DFT results

At the DFT-LDA level, alpha-Sn (Fd-3m) shows a G_Hill of 27.72 GPa, an E_VRH of 69.16 GPa, an elastic tensor component C11 of 72.23 GPa, an elastic tensor component C12 of 32.38 GPa, an elastic tensor component C44 of 34.58 GPa and a νH of 0.248. Measurements on it find a C11 of 69 GPa (semiconducting form), a C12 of 29.3 GPa (semiconducting form) and a C44 of 36.2 GPa (gray tin, 300 K). Measurements on Sn (I41/amd) find a shear modulus of 18.4 GPa (cast), a Young's modulus of 50 GPa and a Poisson's ratio of 0.36. At the MACE-MPA-0 (machine-learned potential) level, wolframite-type TaGaO4 (P2/c, no. 13) shows a G_Hill of 81.20 GPa, an E_VRH of 212.6 GPa, a νH of 0.309, an isotropic aggregate VP of 6.088 km s⁻¹, a polycrystalline transverse sound velocity of 3.201 km s⁻¹ and a Debye characteristic temperature from elastic data of 479.3 K. According to PET-OMat-S (machine-learned potential), tetragonal Co2PtPd5 intermetallic (P4/mmm, no. 123) has a G_Hill of 66.64 GPa, an E_VRH of 175.2 GPa, an elastic tensor component C11 of 212.5 GPa, an elastic tensor component C12 of 128.9 GPa, an elastic tensor component C13 of 130.4 GPa and an elastic tensor component C33 of 210.2 GPa. According to MACE-MPA-0 (machine-learned potential), TiTaRuCo5 (Pmm2) has a G_Hill of 91.32 GPa, an E_VRH of 239.7 GPa, a νH of 0.313, an isotropic aggregate VP of 5.661 km s⁻¹, a polycrystalline transverse sound velocity of 2.956 km s⁻¹ and a Debye characteristic temperature from elastic data of 425.3 K. According to PET-MAD-S 1.6 (machine-learned potential), rhombohedral In5P4As (R3m, no. 160) has a G_Hill of 28.26 GPa, an E_VRH of 73.74 GPa, a νH of 0.305, a Vickers hardness (empirical model) of 4.267 GPa, an isotropic aggregate VP of 4.535 km s⁻¹ and a polycrystalline transverse sound velocity of 2.403 km s⁻¹. At the DFT-LDA level, cubic CsKTe (cesium potassium telluride) (F-43m, no. 216) shows a G_Hill of 4.52 GPa, an E_VRH of 12.30 GPa, an elastic tensor component C11 of 22.39 GPa, an elastic tensor component C12 of 10.84 GPa and an elastic tensor component C44 of 3.83 GPa. According to PET-MAD-S 1.6 (machine-learned potential), rhombohedral Cu5S4Se (R3m, no. 160) has a G_Hill of 21.15 GPa, an E_VRH of 58.83 GPa, an elastic tensor component C11 of 116.3 GPa, an elastic tensor component C12 of 76.35 GPa, an elastic tensor component C13 of 72.84 GPa and an elastic tensor component C33 of 135.2 GPa. According to MACE-MPA-0 (machine-learned potential), rhombohedral SnPbSi6 (tin lead silicide) (R3m, no. 160) (on the lattice of SnGeSi6) has a G_Hill of 24.43 GPa, an E_VRH of 64.72 GPa, an elastic tensor component C11 of 96.37 GPa, an elastic tensor component C12 of 48.92 GPa, an elastic tensor component C13 of 37.72 GPa and an elastic tensor component C33 of 111.7 GPa.